Computed values

crystal; space group; case; functional; remark; result; lab value
B2 CoAl; Pm-3m; -; BLYP; doubtful; mean Fermi velocity ⟨vF⟩ 2.709 10⁵ m/s; -
Sn4Ge4Te9S3; No. 1; -; rVV10; -; "lattice parameter a 7.769 Å; unit-cell edge length b 8.032 Å; unit-cell parameter c 10.69 Å; ρ 5.152 g cm⁻³; mean nearest-neighbour distance 2.576 Å"; -
CsCaHfNbO6; No. 216; -; DFT (PBEsol); without LO-TO splitting; ω_max(Γ) 833 1/cm; -
CsSn4As3; No. 123; -; DFT (PBE); -; "ρ 5.053 g cm⁻³; mean nearest-neighbour distance 3.065 Å; lattice parameter a 4.982 Å; avg. NN distance at the Sn site (4 neighbors) 2.971 Å"; -
Tl2InI3; No. 65; -; DFT (PBEsol); -; cell volume per atom 35 A^3/atom; -
AgCu2Al3; No. 10; shear strain of +2.25% between the [100] and [010] directions; r2SCAN+D4; -; calculated energy gap 0.0 eV; -
CsCaI2Br; No. 47; under biaxial strain of -2% in the (001) plane; HSE06@PBE; -; calculated lowest direct band-gap energy E_dir 4.871 eV; -
Ga3AlN4; Pm; -3% biaxial strain in the (001) plane; RPBE; -; mh* (harmonic average over directions) 0.586 m_e; -
AlBN2; No. 115; -; DFT (r2SCAN); -; electron effective mass m* 0.40 m_e; -
Pb2ZnS2Se; Cm; -; AM05; doubtful: the cell's symmetry or starting geometry may have kept it from a lower structure; calculated energy gap 0.2 eV; -
Ni3IrGe2Si2; No. 107; -; optB88-vdW; -; average DOS within approximately ±0.2 eV of the Fermi level 0.236 states/eV per atom; -
GeSnO3; No. 38; under 5 GPa pressure; DFT (PBE); -; softest optical mode frequency at q = 0 (negative if unstable) -218.0 1/cm; -
VNb2TaO8; No. 10; uniaxially strained by +1% along [100]; MACE-MPA-0 (machine-learned potential); -; cell volume per atom 12 A^3/atom; -
CoRu; No. 194; -; BLYP; -; bulk modulus 222 GPa; -
HfSnSe2Te2; -; sheet, +3% biaxial strain in its plane; DFT (r2SCAN); doubtful; electron work function 6.0 eV; -
Pd5AuSn2; Amm2; -; DFT (PBEsol); -; enthalpy of formation -0.4 eV atom⁻¹; -
MoFe2Al; Fm-3m; -; SevenNet-l3i5 (machine-learned potential); -; "isotropic aggregate VP 6.250 km s⁻¹; polycrystalline shear wave velocity 2.619 km s⁻¹; elastic-constant Debye temperature TD 379.6 K"; -
AgCuS; No. 129; under biaxial strain of +2.4% in the (100) plane; DFT (PBEsol); -; "unit-cell parameter c 6.149 Å; ρ 7.255 g cm⁻³; mean nearest-neighbour distance 2.460 Å; minimum distance from Ag to its nearest neighbors 2.597 Å; maximum first-shell bond length around silver 2.900 Å; lattice strain perpendicular to the (100) planes -3.110 %"; unstrained AgCuS (stromeyerite, Cmcm): density 6.33 g/cm³ (calculated from X-ray cell)
Ge5Si7; No. 156; -; DFT (PBE); doubtful: the gap is so narrow that the bands may be inverted; mh* (harmonic average over directions) 0.151 m_e; -
TiO2-II; Pbcn; +2.4% biaxial strain in the (010) plane; DFT (PBEsol); -; cell volume per atom 10 A^3/atom; unstrained TiO2 (P42/mnm): volume 10.41 Å³/atom (diffraction)
ordered Mg0.2Zn0.8S; No. 160; under biaxial strain of +3% in the (0001) plane; DFT (LDA); -; cell volume per atom 20 A^3/atom; -
beta-CuCl; -; +2% [1-100] uniaxial strain, lateral dimensions fixed; GFN1-xTB (tight binding); without LO-TO splitting; ω_max(Γ) 248 1/cm; unstrained CuCl (F-43m): highest zone-centre phonon 166 cm⁻¹ (4.2 K, inelastic neutron scattering)
RuCoPdSi6; No. 44; -; PET-OMat-S (machine-learned potential); -; bulk modulus 144 GPa; -
CaLa2FeO6; No. 148; uniaxially strained by +0.5% along [0001]; PET-OMat-S (machine-learned potential); -; "elastic strain energy 0.163 meV per atom; σ_uniaxial (tensile > 0) 0.759 GPa"; -
Hf5GaSn3; P63/mcm; -; DFT (PBEsol); -; average DOS within approximately ±0.4 eV of the Fermi level 0.550 states/eV per atom; -
SrO2; No. 139; -; MACE-MPA-0 (machine-learned potential); -; cell volume per atom 15 A^3/atom; volume 13.76 Å³/atom (diffraction)
ordered GaP0.5As0.5; No. 156; -; GW (G0W0@PBE); -; calculated lowest direct band-gap energy E_dir 1.408 eV; GaP0.5As0.5 (alloy, F-43m): smallest direct gap 2.04 eV (polycrystal, 1e+17 carriers per cm³, 300 K, electroreflectance)
KLiSnN2; No. 115; under biaxial strain of -0.5% in the (100) plane; DFT (r2SCAN); -; "mh* (harmonic average over directions) 1.780 m_e; elastic strain energy 0.466 meV per atom; mean in-plane stress σ∥ (positive = tensile) -0.663 GPa"; -
LaB12Pb; No. 123; +2% (001) biaxial strain, out-of-plane dimension fixed; DFT (PBEsol); -; "average DOS within approximately ±0.4 eV of the Fermi level 0.103 states/eV per atom; elastic strain energy 11.30 meV per atom; mean in-plane stress σ∥ (positive = tensile) 8.583 GPa"; -
Cs2AgYCl6; P4/mmm; -; DFT (PBE); -; cell volume per atom 34 A^3/atom; -
Mg3PAs; No. 25; under biaxial strain of +3% in the (001) plane; DFT (PBEsol); without LO-TO splitting; ω_max(Γ) 360 1/cm; -
ZrCoBi; No. 216; uniaxially strained by +1.5% along [110]; B3LYP; -; calculated lowest direct band-gap energy E_dir 2.792 eV; -